CsSi3O6(OH) (P212121): theory against experiment

Volume. Calculations give 15.02 Å³/atom with DFT (r2SCAN). Experiment gives 14.89 Å³/atom (diffraction).